Hf$_5$Ta in P$\bar{6}$2m | r2SCAN | N(E) within ~0.2 eV of E$_F$ 1.073 states/eV per atom
LiMgPtBi in F$\bar{4}$3m, fixed LiMgPtSb cell | HSE06 | N(E) within ~0.2 eV of E$_F$ 0.117 states/eV per atom | G$_H$ 30.98 GPa | aggregate Young's modulus Y (VRH) 85.35 GPa | elastic tensor component C$_{11}$ 135.0 GPa | elastic tensor component C$_{12}$ 106.8 GPa | elastic tensor component C$_{44}$ 52.04 GPa
Ag$_7$In in Fm$\bar{3}$m | vdW-DF-C09 (remark: doubtful: the k-mesh, or the interpolation on it, may be too coarse) | N(E) within ~0.2 eV of E$_F$ 0.197 states/eV per atom
TiNi4Zn2Ge in P4/mmm | r2SCAN | N(E) within ~0.2 eV of E$_F$ 0.579 states/eV per atom
La2Co4MgZn in Amm2 | HSE06 | N(E) within ~0.2 eV of E$_F$ 0.497 states/eV per atom | spin polarization ratio near the Fermi energy 20.14 % | highest spin magnetic moment among all atomic sites 2.102 Bohr magnetons
Hf3Nb3Pt2 in Pmm2, -4.5% uniaxial strain along [010] | PBEsol | N(E) within ~0.2 eV of E$_F$ 0.634 states/eV per atom | E(ε) − E(0) 38.79 meV per atom | uniaxial stress (tension positive) -16.07 GPa
Hf$_3$Te$_2$ in I4/mmm, +2.4% biaxial strain in (001), no Poisson relaxation | rVV10 | N(E) within ~0.2 eV of E$_F$ 0.640 states/eV per atom | E(ε) − E(0) 17.40 meV per atom | ⟨σ$_∥$⟩ (tension positive) 4.361 GPa
CaCuO$_2$ in Cmmm, at a pressure of 16 GPa | r2SCAN+D3(BJ) | N(E) within ~0.2 eV of E$_F$ 0.259 states/eV per atom
TiMo$_5$ in Cmmm | PBEsol | N(E) within ~0.2 eV of E$_F$ 0.468 states/eV per atom | G$_H$ 111.2 GPa | aggregate Young's modulus Y (VRH) 291.0 GPa | Poisson's ratio ν$_H$ in the Hill approximation 0.308 | v$_L$ (polycrystal) 6.474 km s⁻¹ | transverse elastic wave velocity in the polycrystal 3.410 km s⁻¹
Sc$_4$Ir$_2$Mg in R$\bar{3}$m | PBEsol | N(E) within ~0.2 eV of E$_F$ 0.855 states/eV per atom
Ta2Ir in I4/mmm, +2% uniaxial strain along [001] | WC | N(E) within ~0.2 eV of E$_F$ 0.897 states/eV per atom | mean magnitude of the group velocity on the Fermi surface 4.112 10⁵ m/s | E(ε) − E(0) 5.014 meV per atom | uniaxial stress (tension positive) 5.219 GPa
Fe$_5$SbAs$_3$ in Imm2, strained +2.25% in shear between [001] and [100] | r2SCAN | N(E) within ~0.2 eV of E$_F$ 0.624 states/eV per atom | spin polarization ratio near the Fermi energy -42.47 % | highest spin magnetic moment among all atomic sites 2.878 Bohr magnetons | E(ε) − E(0) 0.973 meV per atom | shear component of the stress tensor 0.849 GPa
Hf2Ir2Co2InPb in P-4m2 | PBEsol | N(E) within ~0.2 eV of E$_F$ 0.681 states/eV per atom | spin polarization ratio near the Fermi energy -16.15 % | highest spin magnetic moment among all atomic sites 1.213 Bohr magnetons
UGe2 in Cmmm, +4.5% biaxial strain in the (100) plane | PBEsol | N(E) within ~0.2 eV of E$_F$ 1.768 states/eV per atom | spin polarization ratio near the Fermi energy 65.38 % | highest spin magnetic moment among all atomic sites 1.615 Bohr magnetons | E(ε) − E(0) 31.76 meV per atom | ⟨σ$_∥$⟩ (tension positive) 5.516 GPa; vs expt.: unstrained UGe2 (orthorhombic, Cmmm): ordered moment = 1.48 μB (for U)
VRhAuZn in I$\bar{4}$m2, fixed TaRhAuZn cell | BEEF-vdW | N(E) within ~0.2 eV of E$_F$ 1.005 states/eV per atom | mean magnitude of the group velocity on the Fermi surface 2.342 10⁵ m/s | spin polarization ratio near the Fermi energy 52.03 % | highest spin magnetic moment among all atomic sites 1.692 Bohr magnetons
CdAg$_3$ in P6$_3$/mmc | vdW-DF2 | N(E) within ~0.2 eV of E$_F$ 0.288 states/eV per atom
TiNb$_2$Ru$_4$Al in R$\bar{3}$m | MS2 | N(E) within ~0.2 eV of E$_F$ 0.288 states/eV per atom
MoRh$_2$Ga in I4/mmm | r2SCAN | N(E) within ~0.2 eV of E$_F$ 0.737 states/eV per atom | mean magnitude of the group velocity on the Fermi surface 3.333 10⁵ m/s
VCu in P4/mmm, fixed VNi cell | LDA | N(E) within ~0.2 eV of E$_F$ 1.056 states/eV per atom | mean magnitude of the group velocity on the Fermi surface 4.070 10⁵ m/s
YZr$_2$Co$_2$ in I4/mmm | PBEsol | N(E) within ~0.2 eV of E$_F$ 0.712 states/eV per atom
V$_7$Rh in Im$\bar{3}$m | LDA | N(E) within ~0.2 eV of E$_F$ 1.229 states/eV per atom | G$_H$ 48.82 GPa | aggregate Young's modulus Y (VRH) 136.7 GPa | elastic tensor component C$_{11}$ 365.2 GPa | elastic tensor component C$_{12}$ 157.7 GPa | elastic tensor component C$_{44}$ 27.88 GPa
YAg$_4$In in Cmmm | r2SCAN | N(E) within ~0.2 eV of E$_F$ 0.430 states/eV per atom
CsCl-type cobalt monosilicide in Pm$\bar{3}$m, [001] axis strained uniaxially by +1.6% | rSCAN (remark: doubtful: the average over energy may be far from the value at the Fermi level itself, and can even change the other way) | N(E) within ~0.2 eV of E$_F$ 0.499 states/eV per atom
Zr$_2$CrAg in P4/mmm, -2% (001) biaxial strain | r2SCAN | N(E) within ~0.2 eV of E$_F$ 0.935 states/eV per atom | mean magnitude of the group velocity on the Fermi surface 3.205 10⁵ m/s | ⟨σ$_∥$⟩ (tension positive) -2.475 GPa
BaPdSb in P63/mmc | PBEsol | N(E) within ~0.2 eV of E$_F$ 0.874 states/eV per atom
TiTa$_4$Cr$_5$ in P4/mmm | HSE12s | N(E) within ~0.2 eV of E$_F$ 0.988 states/eV per atom
Zr3SeTe5 in P3m1 | HSE06+D3(BJ) | N(E) within ~0.2 eV of E$_F$ 0.163 states/eV per atom
Ta$_7$Cr in R$\bar{3}$m | PBEsol | N(E) within ~0.2 eV of E$_F$ 1.220 states/eV per atom
Nb$_5$Pd in P4/mmm | revTPSS | N(E) within ~0.2 eV of E$_F$ 1.081 states/eV per atom
Ca2RuCoSn4 in Amm2, +1.5% biaxial strain in the (001) plane | TASK (remark: doubtful) | N(E) within ~0.2 eV of E$_F$ 0.442 states/eV per atom
BaIrSn in P4/nmm, fixed BaIrGe cell | AM05 | N(E) within ~0.2 eV of E$_F$ 0.801 states/eV per atom
Zr$_2$Pt$_6$B in Fm$\bar{3}$m, fixed V$_2$Pt$_6$B cell | LDA | N(E) within ~0.2 eV of E$_F$ 1.105 states/eV per atom